Simulation summary

With HSE03, we obtain for SrIr2Si2 (space group I4/mmm, #139) a volume of 18 Å³ per atom. With PBEsol+SOC, we obtain for CoPdAs (space group F-43m) a density of states within about 0.2 eV of the Fermi level of 0.831 states/eV per atom. With r2SCAN, we obtain for ZnO (space group R3m, #160) (+4.5% uniaxial strain along [0001], other dimensions held) a calculated smallest direct gap of 1.054 eV. As measured, unstrained ZnO (P63mc) has a band gap of 3.4 eV. With HSE06, we obtain for B2NAs (space group Pmn21) (on the lattice of B2NP) (remark: doubtful) a calculated band gap of 0.3 eV. With r2SCAN, we obtain for BaSrAg2P2 (space group P-3m1, #164) (-1.2% biaxial strain in the (0001) plane) a lowest optical phonon at the zone centre (negative if imaginary) of 76.75 cm⁻¹. Calculations on ordered Sc0.625Ga0.375N (space group Immm, #71) with PBEsol (remark: without LO-TO splitting) yield a top optical phonon of 640 cm⁻¹. With PBEsol+DMFT, we obtain for YNiHgGe2 (space group I-4m2) (+2.25% biaxial strain in the (001) plane, other dimensions held) a calculated band gap of 0.0 eV. Calculations on VRuIrGa (space group F-43m, #216) with LDA yield an energy of formation of -0.4 eV per atom. With MS2, we obtain for YScInN3 (space group I4mm, #107) (-0.8% biaxial strain in the (001) plane) a calculated band gap of 1.0 eV. Calculations on CdSn2As2 (space group R-3m, #166) with PBEsol yield a lowest optical phonon at the zone centre (negative if imaginary) of 64.24 cm⁻¹. Calculations on ZnNi2Ga (space group P4/mmm) with PBEsol yield a calculated band gap of 0.0 eV. With r2SCAN0, we obtain for HfO2 (space group Pca2_1, #29) (-4.5% uniaxial strain along [001], other dimensions held) a calculated smallest direct gap of 7.349 eV. Experiment gives unstrained HfO2 (phase not stated) a smallest direct gap of 5.9 eV. With r2SCAN, we obtain for CrB-type HfNi a density of states within about 0.2 eV of the Fermi level of 0.573 states/eV per atom and a mean Fermi velocity of 3.558 10⁵ m/s. Calculations on 3R-TaS2 (space group R3m, #160) (-2% biaxial strain in the (0001) plane) with rVV10 yield a lowest optical phonon at the zone centre (negative if imaginary) of 223.4 cm⁻¹. With LDA, we obtain for Ba2Ag5LaSe5S (space group Cm) a calculated smallest direct gap of 1.019 eV. With r2SCAN, we obtain for Cu2HgPbS4 (space group I-42m, #121) (+1% biaxial strain in the (001) plane) a lattice constant a of 5.684 Å, a lattice constant c of 11.06 Å, a density of 6.165 g/cm³, a mean distance to the nearest neighbour of 2.377 Å, a shortest distance from S to its first shell of neighbours of 2.306 Å and a longest distance from S to its first shell of neighbours of 2.607 Å.